DFT results

formula, space group, system, method, remark, result, measured
Ba₃TaTi₂O₉, P4/mmm, -, DFT-r2SCAN, -, lattice constant a 4.034 Å; lattice constant c 12.16 Å; density 6.988 g/cm³; mean distance to the nearest neighbour 2.156 Å; shortest distance from Ta to its first shell of neighbours 1.991 Å; longest distance from Ta to its first shell of neighbours 2.017 Å, -
ScIn2AlO6, R3, +3% uniaxial strain along [1-100], DFT-PBEsol, doubtful: the differences between the cells may be largely numerical noise or rounding, hole mass (harmonic mean over directions) 2.747 m_e, -
RhCu2Al6, C2/m, at 10 GPa, DFT-PBEsol, doubtful, density of states within about 0.2 eV of the Fermi level 0.277 states/eV per atom, -
WC-type TaN, -, +1% biaxial strain in the (0001) plane, CHGNet 0.3.0 (machine-learned potential), without LO-TO splitting, top optical phonon 541 cm-1, -
InGa₃Te₄, P3m1, -, PET-MAD-S 1.6+D3(BJ) (machine-learned potential), -, bulk modulus 28 GPa, -
WIrO₄, Cmmm, -0.8% uniaxial strain along [010], revTPSS, -, density of states within about 0.2 eV of the Fermi level 0.263 states/eV per atom, -
In₄AlGa₃N₇Sb, Pm, -, PET-MAD-S 1.6 (machine-learned potential), -, energy of formation -0.3 eV/atom, -
Nd₂Li₃Ag, R-3m, -, MACE-MPA-0 (machine-learned potential), -, lowest optical phonon at the zone centre (negative if imaginary) 48.03 cm⁻¹, -
SnZn2PAs, P4mm, -, DFT (LDA), doubtful: it includes the strain energy of another functional's geometry, energy of formation 0.1 eV/atom, -
PbGeAs₂, R3m, on the lattice of PbSnAs2, PBE+D3(BJ), -, mean distance to the nearest neighbour 2.569 Å; mean distance from the Ge site to its 4 nearest neighbours 2.572 Å, -
MoW₃S₂Se₆, Pm, -, PBE+D3(BJ), -, computed band gap 0.8 eV, -
alpha-Ta, -, at 4 GPa, SevenNet-0 (machine-learned potential), -, volume 18 Å³/atom, Ta (Im-3m) at ambient pressure: volume = 18.06 Å³/atom (diffraction)